DFT results

Compound & Symmetry & System & Functional & Remark & Result & measured \\
\hline
rock-salt InN & Fm-3m & under 12 GPa & GGA-PBEsol & without LO-TO splitting & ω_max(Γ) 337 1/cm & InN (F-43m): highest zone-centre phonon 457 cm⁻¹ (film, Raman scattering) \\
Sn3ICl5 & - & two-dimensional (2D) nanosheet & HSE06@PBE & doubtful & VBM depth below vacuum 6.86 eV & - \\
AgCo & P2/m & - & GGA-PBE & - & net magnetization 0.84 μ_B/atom & - \\
antifluorite Be2C & - & ε_[110] = +3%, uniaxial & PW91 & - & theoretical smallest valence-to-conduction band gap at the same k-point 3.797 eV & - \\